Task: estimate the HSE06 hybrid DFT result for Mg3NBi in #221.
Answer: calculated bandgap 1.26 eV

Task: estimate the DFT (PBEsol) result for the V-Ni-Pd compound V4NiPd in #65 (remark: without LO-TO splitting).
Answer: ω_max(Γ) 305 cm-1

Q: What does DFT (PBEsol) give for BSi2P in #122 (at 12 GPa) (remark: without LO-TO splitting)?
A: The ω_max(Γ) is 839 cm-1.

Task: estimate the r2SCAN meta-GGA result for the Sc-Nb-V compound ScNbV4 in #216 (remark: doubtful: the average over energy may be far from the value at the Fermi level itself, and can even change the other way).
Answer: DOS within ~0.2 eV of E_F 2.161 states/eV per atom

Task: estimate the rSCAN result for CaAsH in #11.
Answer: volume per atom 19.1 Å³ per atom

Task: estimate the HSE06 hybrid DFT result for the Mg-Pt-Rh-In compound MgPtRhIn in #216.
Answer: volume per atom 16.0 Å³ per atom

Q: What does HSE06 hybrid DFT give for the Ba-Pd-Sn compound BaPdSn in #194?
A: The ΔE_f is -0.73 eV per atom.

Task: estimate the r2SCAN meta-GGA result for ZrNb3CN3 in #38.
Answer: volume per atom 11.3 Å³ per atom

Q: What does HSE06 hybrid DFT give for SrMgC2O6 in #148 (-1% biaxial strain in the (0001) plane)?
A: The calculated min. direct gap is 7.298 eV.

Task: estimate the HSE06 hybrid DFT result for the barium arsenide BaAs2 in #15.
Answer: lowest q = 0 optical phonon frequency ν_opt (minus sign if imaginary) 40.49 cm-1

In experiments on TiNi3 (P63/mmc), the formation enthalpy is -168.8 kJ/mol (298 K, direct synthesis calorimetry).
Q: What does AM05 give for L12 TiNi3 in #221?
A: The ΔE_f is -0.49 eV per atom.

Q: What does HSE06 hybrid DFT give for the Hf-W-Au compound Hf2WAu in #123?
A: The elastic-constant Debye temperature T_D is 229.7 K.

Task: estimate the HSE06 hybrid DFT result for Zr2Ti2PbAs in I4mm.
Answer: volume per atom 19.4 Å³ per atom

Q: What does DFT (PBEsol) give for Fr2AgAsCl6 in #225 (+2.4% biaxial strain in the (001) plane) (remark: without LO-TO splitting)?
A: The ω_max(Γ) is 255 cm-1.

Task: estimate the rVV10 result for CoSF in #156 (on the lattice of IrSF).
Answer: lowest q = 0 optical phonon frequency ν_opt (minus sign if imaginary) 170.1 cm-1

Q: What does MACE-MPA-0 (machine-learned potential) give for LuH2O2Cl in P21/m?
A: The lowest q = 0 optical phonon frequency ν_opt (minus sign if imaginary) is 89.07 cm-1.